Computed values

compound & symmetry & system & lab value & theory & remark & result \\
\hline
GeBi2Te4 & - & two-dimensional (2D) nanosheet, uniaxially strained in-plane by +0.8%, normal to a shortest lattice vector & - & HSE06@PBE & - & CBM depth below vacuum 4.12 eV \\
Ni7Si4 & P-6m2 & - & - & WC & - & density of states within about 0.4 eV of the Fermi energy 0.502 states/eV per atom \\
TlI-type SnS & - & - & SnS (Pnma): band gap 1.06 eV (single crystal, XPS and inverse photoemission) & HSE06@PBE & - & computed bandgap 0.65 eV \\
TaNbC2 & Imm2 & - & - & DFT (PBEsol) & - & density of states within about 0.4 eV of the Fermi energy 0.739 states/eV per atom; relative energy E_rel (reference: P-6m2 ordering) -0.372 meV/atom \\
CdSn5O6 & - & sheet & - & DFT (PBEsol) & doubtful & ionization energy 4.84 eV \\
Sb2S3 & - & two-dimensional (2D) nanosheet, ΔL/L_0 = +2% along the in-plane direction orthogonal to a shortest lattice vector, other dimensions clamped & - & DFT (r2SCAN) & - & electron band mass 0.22 m0 \\
TiZrAs2 & P3m1, trigonal & P3m1 chemical order, 23% hetero-pairs & - & DFT (PBE) & - & density of states within about 0.4 eV of the Fermi energy 0.430 states/eV per atom \\
MnS & - & two-dimensional (2D) nanosheet & - & DFT (PBEsol) & - & net magnetization 0.56 μB/atom \\
beta-WC & - & - & WC (P-6m2): volume 10.38 Å³/atom (diffraction) & DFT (PBEsol) & - & average volume per atom 10.3 Å³/atom \\
Ag2HN & R3m, rhombohedral & - & - & PBE+D3(BJ) & - & density of states within about 0.2 eV of the Fermi energy 0.183 states/eV per atom; Fermi velocity averaged over the Fermi surface 2.080 10⁵ m/s \\
In4SeS3 & P-3m1, trigonal & P-3m1 chemical order, 0% hetero-pairs & - & revPBE+D3(BJ) & doubtful: it includes the strain energy of another functional's geometry & formation energy -0.56 eV/atom \\
Ga & Cmce & -2.4% biaxial strain in the (001) plane & - & DFT (PBEsol) & - & lowest optical phonon frequency at Γ (imaginary shown as negative) 88.27 cm^-1 \\
RhGd2As3 & Pnma, orthorhombic & - & - & PBE+U & - & a 7.489 Å; length of lattice vector b 4.180 Å; lattice parameter c 17.28 Å \\
Ir3Ni5Ge2Si6 & Pm & - & - & PET-OMat-S (machine-learned potential) & - & average volume per atom 13.6 Å³/atom \\
InP & - & uniaxially strained by +1% along [111] & unstrained InP (F-43m): electron mass 0.079 m_e (298 K, density-of-states) & RPBE & - & electron band mass 0.04 m0 \\
B33 ZrCu & - & (100) in-plane biaxial strain of +3% & - & rev-vdW-DF2 & - & density of states within about 0.2 eV of the Fermi energy 1.052 states/eV per atom; Fermi velocity averaged over the Fermi surface 2.315 10⁵ m/s; avg. in-plane stress (+ = tension) 4.414 GPa \\